Simulation summary

At the optB86b-vdW level, ZnTe (zinc telluride) (biaxially strained by -1.2% in the (001) plane) shows a mean atomic volume of 28.5 A^3/atom. As measured, unstrained ZnTe (F-43m) has a volume of 28.08 Å³/atom (diffraction).

According to DFT-r2SCAN, rock-salt ZrN in Fm-3m (at 16 GPa) has a mean atomic volume of 11.4 A^3/atom. Experimentally, ZrN (Fm-3m) at ambient pressure has a volume of 11.99 Å³/atom (diffraction).

According to DFT-PBE, BeTe in F-43m has a mean atomic volume of 22.7 A^3/atom.

According to PET-OMAD-S (machine-learned potential), Ni3RhAl4 in Im-3m, no. 229 has a mean atomic volume of 12.2 A^3/atom.

According to DFT-r2SCAN, gamma-vanadium dihydride (biaxially strained by -1% in the (001) plane) has a mean atomic volume of 6.0 A^3/atom. As measured, unstrained VH2 (Fm-3m) has a volume of 6.49 Å³/atom (diffraction).

According to DFT-PBEsol, SrTl in Pm-3m, no. 221 has a mean atomic volume of 32.6 A^3/atom. When it is measured, the volume is 32.92 Å³/atom (diffraction).

According to MACE-MPA-0 (machine-learned potential), NiRuAl in P3m1, no. 156 has a mean atomic volume of 12.9 A^3/atom.

According to PET-OMAD-S (machine-learned potential), GaBP2 in R3m, no. 160 has a mean atomic volume of 15.5 A^3/atom.

At the DFT-PBEsol level, LaZn in Pm-3m, no. 221 (biaxially strained by -1% in the (110) plane) shows a mean atomic volume of 24.8 A^3/atom. Measurements on unstrained LaZn (Pm-3m) find a volume of 26.37 Å³/atom (diffraction).

According to PET-MAD-S 1.6 (machine-learned potential), Li2SiN2 in I4/mmm has a mean atomic volume of 14.0 A^3/atom.

At the PET-OMAD-S (machine-learned potential) level, V2AlC MAX phase in P63/mmc shows a mean atomic volume of 11.7 A^3/atom.

At the DFT-PBE level, Ta2TiC3 in P-3m1, no. 164 shows a mean atomic volume of 10.9 A^3/atom.

At the PET-OMAD-S (machine-learned potential) level, Cs2TiCl6 (cesium hexachlorotitanate) in Fm-3m, no. 225 (biaxially strained by +0.8% in the (001) plane) shows a mean atomic volume of 29.6 A^3/atom. Experiment gives unstrained Cs2TiCl6 (Fm-3m) a volume of 29.64 Å³/atom (diffraction).

According to DFT (LDA), LaIn3 in Pm-3m has a mean atomic volume of 25.1 A^3/atom.

At the DFT-r2SCAN level, K2PdBr4 in P4/mmm shows a mean atomic volume of 34.0 A^3/atom. In the lab, it shows a volume of 33.79 Å³/atom (diffraction).

At the DFT-r2SCAN level, NaCl-type rubidium bromide shows a mean atomic volume of 41.5 A^3/atom. As measured, it has a volume of 40.65 Å³/atom (diffraction).

According to DFT-PBEsol, cubic zinc sulfide has a mean atomic volume of 19.2 A^3/atom. As measured, it has a volume of 19.78 Å³/atom (diffraction).

At the DFT-PBE level, hcp scandium shows a mean atomic volume of 24.6 A^3/atom. When it is measured, the volume is 24.97 Å³/atom (diffraction).

At the r2SCAN+D4 level, MgCdTe2 in P-4m2 shows a mean atomic volume of 34.1 A^3/atom.

According to DFT-r2SCAN, Ag in Fm-3m (at 20 GPa) has a mean atomic volume of 15.1 A^3/atom. Measurements on Ag (Fm-3m) at ambient pressure find a volume of 16.87 Å³/atom (diffraction).

At the DFT-PBEsol level, PbBr2 (lead bromide) in Fm-3m, no. 225 shows a mean atomic volume of 32.0 A^3/atom. In experiments on PbBr2 (Pnma), the volume is 30.32 Å³/atom (diffraction).

At the DFT-PBEsol level, TiP-type ZrAs in P63/mmc (at 8 GPa) shows a mean atomic volume of 18.8 A^3/atom. Experiment gives ZrAs (P63/mmc) at ambient pressure a volume of 20.16 Å³/atom (diffraction).

According to DFT (LDA), rutile tin dioxide in P4_2/mnm, no. 136 (biaxially strained by -1.5% in the (001) plane) has a mean atomic volume of 11.5 A^3/atom. As measured, unstrained SnO2 (P42/mnm) has a volume of 11.92 Å³/atom (diffraction).

According to PET-OMAD-S (machine-learned potential), fergusonite yttrium niobate has a mean atomic volume of 12.1 A^3/atom. Experimentally, it has a volume of 12.22 Å³/atom (diffraction).

According to CHGNet 0.3.0 (machine-learned potential), NiSi2 (nickel disilicide) in Fm-3m, no. 225 (under an applied pressure of 10 GPa) has a mean atomic volume of 12.4 A^3/atom. Measurements on NiSi2 (Fm-3m) at ambient pressure find a volume of 13.17 Å³/atom (diffraction).

At the DFT-PBEsol level, rhombohedral LaAlO3 in R-3c (+0.5% biaxial strain in the (0001) plane) shows a mean atomic volume of 10.9 A^3/atom. In experiments on unstrained LaAlO3 (R-3c), the volume is 10.85 Å³/atom (diffraction).

According to PET-OMat-S (machine-learned potential), NaCl (sodium chloride) has a mean atomic volume of 23.1 A^3/atom. Experimentally, it has a volume of 22.42 Å³/atom (295 K, diffraction).

At the DFT-PBEsol level, rock-salt yttrium monosulfide in Fm-3m, no. 225 (+2% [110] uniaxial strain) shows a mean atomic volume of 20.4 A^3/atom. Experimentally, unstrained YS (Fm-3m) has a volume of 20.65 Å³/atom (diffraction).

According to PBE+D3, AuZn2 in Fm-3m, no. 225 has a mean atomic volume of 18.1 A^3/atom.

At the DFT (LDA) level, ZrF2 (zirconium difluoride) in I4/mmm, no. 139 shows a mean atomic volume of 11.9 A^3/atom.

At the DFT-r2SCAN level, B2 NiAl in Pm-3m shows a mean atomic volume of 11.7 A^3/atom. When NiAl (Pm-3m) is measured, the volume is 11.96 Å³/atom (diffraction).

According to MACE-MPA-0 (machine-learned potential), CdTe (cadmium telluride) has a mean atomic volume of 36.8 A^3/atom. As measured, CdTe (F-43m) has a volume of 34.01 Å³/atom (diffraction).